Simulation summary

compound, symmetry, case, functional, remark, result, observed
tetragonal LaRh2Ti2, I4/mmm, -, r2SCAN+SOC, -, density of states within about 0.4 eV of the Fermi level 0.884 states/eV per atom, -
rhombohedral Ca3PdPt2Sr, R3m, -, PET-OMat-S (machine-learned potential), -, volume 25.6 Å³/atom, -
rhombohedral NiPd2Sn4(10-11) surface, R-3m, 3.6 Å thick, PBEsol, -, surface energy 0.89 J/m2, -
tetragonal MoTi4(110) surface, I4/m, 10.1 Å thick, r2SCAN+D3(BJ)-ATM, -, surface energy 2.03 J/m2, -
hexagonal InZr3, P63/mmc, -, MACE-MPA-0 (machine-learned potential), without LO-TO splitting, highest zone-center phonon 141 cm-1, -
tetragonal CrGeMn2N, I4/mcm, -, r2SCAN, -, density of states within about 0.2 eV of the Fermi level 0.651 states/eV per atom; spin polarisation near the Fermi level 22.90 %; largest spin moment on one atom 2.781 μB, -
monoclinic Ag2Au3Hg2Mg2, Cm, -, r2SCAN-L, -, theoretical band gap 0.00 eV, -
GaAlAs2, Imm2, "(100) surface, 5.6 Å film", LDA, doubtful: it includes the strain energy of another functional's geometry, surface energy 0.59 J/m2, -
trigonal AsCNTi3, P-3m1, "neutral antisite N on the As sublattice, vs. pure elements, 48 atoms/cell", MACE-MPA-0 (machine-learned potential), -, formation energy 0.66 eV, -
Si3CGe2, P3m1, "Sn substituting for Ge (site 1 of 2), 1 in 8", r2SCAN, -, substitution energy 1.25 eV, -
orthorhombic FeO8RuSr4, Cmmm, "neutral Sr interstitial, 28-atom supercell", AM05+U, doubtful, density of states within about 0.4 eV of the Fermi level 0.288 states/eV per atom; spin polarisation near the Fermi level 0.98 %; net spin moment of the cell 10.09 μB; largest spin moment on one atom 4.174 μB, -
tetragonal Ge2RuZr2(100) surface, P4/mbm, 9.7 Å thick, r2SCAN+D3(BJ), -, surface energy 2.34 J/m2, -
hexagonal MgTi5(11-20) surface, P-6m2, 7.3 Å thick, r2SCAN, -, density of states within about 0.2 eV of the Fermi level 1.091 states/eV per atom, -
CuRh3Zn2, -, "thin film exposing the (010) face, approx. thickness: 13 Å, orientation: {110} (parent cubic basis), substitution: Ag for outermost Cu", HSE06, -, work function 4.87 eV, -
hexagonal AsPdSr, P63/mmc, "Co-on-Pd substitution, 1 out of 8", HSE06, -, spin polarisation near the Fermi level -10.13 %; net spin moment of the cell 2.569 μB; largest spin moment on one atom 2.173 μB, -
hexagonal IrRh2Zn3Zr3, P-62m, -, PBEsol, -, volume 16.3 Å³/atom, -
rhombohedral PdSr2Zn(11-20) surface, R3m, 8.8 Å thick, r2SCAN, -, work function 2.84 eV, -
PtNi2Te3Se2S, P1, -, r2SCAN+rVV10, -, mean distance from S to its 3 nearest neighbours 2.374 Å, -
NaOsF6, C2, -, HSE06, -, largest spin moment on one atom 2.350 μB, -
tetragonal AlCuNi2(100) surface, I4/mmm, 9.3 Å thick, HSE06, -, theoretical band gap 0.00 eV, -
CrRh3, P-6m2, "(11-20) surface, 8.0 Å film", MACE-MPA-0 (machine-learned potential), -, surface energy 2.49 J/m2, -
tetragonal Al2Ir3Nb, P4/mmm, -, PBEsol, -, volume 14.1 Å³/atom, -
tetragonal Pd3Ti, I4/mmm, -, EAM (force field), -, volume 15.7 Å³/atom, Pd3Ti (Pm-3m): volume = 13.94 Å³/atom (diffraction)
HfPtS2Se2, P-3m1, "neutral Pt-on-S antisite, 24-atom cell", evGW0@r2SCAN, -, theoretical widest gap near the Fermi level 1.727 eV; theoretical gap between filled and empty levels 1.727 eV, -
orthorhombic CV3(100) surface, Pmmn, 8.3 Å thick, r2SCAN, -, work function 4.40 eV, -
orthorhombic Cs2PtSSe, Imm2, "neutral vacancy on the Pt sublattice, 35-atom supercell", MS-PBEl, "doubtful: the moment doesn't fit the electron count, so bands are partly filled on this k-mesh", net spin moment of the cell 1.288 μB; largest spin moment on one atom 0.147 μB, -
orthorhombic Mo2Ta2W, Fmm2, "neutral antisite Ta on the W sublattice, 35-atom supercell", r2SCAN, -, largest shift of a host atom 0.029 Å, -
hexagonal CdK4MgSn2(11-20) surface, P-6m2, 7.8 Å thick, HSE06, -, ionization potential 2.79 eV, -
triclinic Cl4Sr, P-1, "Te-on-Cl substitution (site 3 of 4), 1 out of 24", AM05, doubtful: it includes the strain energy of another functional's geometry, substitution energy 0.64 eV, -
orthorhombic Hf2N2SnTiZn2, Amm2, -, optB86b-vdW, -, density of states within about 0.4 eV of the Fermi level 0.547 states/eV per atom, -
SiGe, P4122, "(001) surface, 9.7 Å film, hydrogen-capped", r2SCAN, -, ionization potential 5.07 eV, -
hexagonal Ag2Al, P-62m, -, HSE06, -, theoretical band gap 0.00 eV, -